compound  space group  case  theory  remark  result  experiment
lanthanum-doped Ga0.75Sc0.25N, hexagonal BN-like polymorph with planarity enforced, 8.33% cation-site doping  -  unstressed, disorder represented by a single Ga32Sc12La4N48 quasirandom cell  r2SCAN meta-GGA  not checked against measurements  unit-cell dimension a 3.494 angstrom; c-axis lattice parameter 4.717 angstrom  -
Mo  Im-3m  -  r2SCAN meta-GGA  -  length of lattice vector a 3.1508 angstrom  a = 3.147 Å (bcc, 293 K)
rutile TiO2 with 2 Ti replaced by Al and 1 oxygen vacancy in a supercell of 8 formula units  -  most stable of the arrangements considered, (110) epilayer, 50% of the pseudomorphic strain on IrO2, symmetry Cm, ideal rutile lattice directions, a no longer than b  DFT-LDA  not checked against measurements  length of lattice vector a 4.459 angstrom; unit-cell dimension b 4.459 angstrom; c-axis lattice constant 3.034 angstrom; V/f.u. 30.15 Å³; greatest deviation of any interaxial angle from 90° 1.4 °  -
NaCl-type Al0.75Sc0.25N with Hf on 6.25% of cation sites, compensated by 2.08% cation-site vacancies  -  unstressed, disorder represented by a single Al32Sc12Hf3N48 quasirandom cell  DFT-LDA  not checked against measurements  unit-cell dimension a 4.177 angstrom  -
anatase cell of 8 TiO2 units with yttrium replacing 1 of the titanium atoms and 1 Li in the interstices  -  lowest in energy of the configurations sampled, Cm structure relaxed to zero stress, undistorted anatase axes a ≤ b  DFT-LDA  not checked against measurements; functionals give different space groups  length of lattice vector a 3.757 angstrom; unit-cell dimension b 3.833 angstrom; c-axis lattice constant 9.885 angstrom; V/f.u. 35.59 Å³; greatest deviation of any interaxial angle from 90° 0.2 °  -
w-Al0.75Sc0.25N:(Hf,C) with Hf substituting 8.33% of cations and C substituting 8.33% of anions  -  unstressed, disorder represented by a single Al32Sc12Hf4C4N44 quasirandom cell  DFT-LDA  not checked against measurements  unit-cell dimension a 3.275 angstrom; c-axis lattice parameter 4.880 angstrom  -
anatase cell of 8 TiO2 units with yttrium replacing 1 of the titanium atoms and 1 H in the interstices  -  space group P1, fully optimized lattice, most stable atomic arrangement found, axes referred to ideal anatase with a ≤ b  DFT-LDA  not checked against measurements  length of lattice vector a 3.727 angstrom; unit-cell dimension b 3.745 angstrom; c-axis lattice constant 10.043 angstrom; V/f.u. 35.04 Å³; greatest deviation of any interaxial angle from 90° 1.1 °  -
AlMgSi  Pnma  -  r2SCAN meta-GGA  -  length of lattice vector a 6.5643 angstrom; unit cell dimension b 3.9993 angstrom; c-axis lattice parameter 8.0125 angstrom  -
wurtzite Zn0.67Mg0.33O alloyed with Sr at 4.17% of the cation sites  -  unstressed, disorder represented by a single Zn30Mg16Sr2O48 quasirandom cell  DFT-LDA  not checked against measurements  unit-cell dimension a 3.237 angstrom; c-axis lattice parameter 5.132 angstrom  -
InCd3  Pm-3m  -  RPBE  the lattice has imaginary phonons at 295 K in one or more functionals  length of lattice vector a 4.6798 angstrom  -
RP-phase Sr2TiO4  -  (001) film at -3% biaxial strain, space group Cmce, the ideal Ruddlesden-Popper cell's axes a ≤ b  DFT-LDA  not checked against measurements  length of lattice vector a 3.719 angstrom; unit-cell dimension b 3.719 angstrom; c-axis lattice constant 12.736 angstrom; V/f.u. 88.09 Å³; avg. ∠M–X–M (X = anion linking MX₆ octahedra) 165.5 °  -
Ir4Ca3Ge4  I-43m  -  r2SCAN meta-GGA  -  length of lattice vector a 7.583 angstrom  a = 7.57 Å (293 K, powder X-ray diffraction)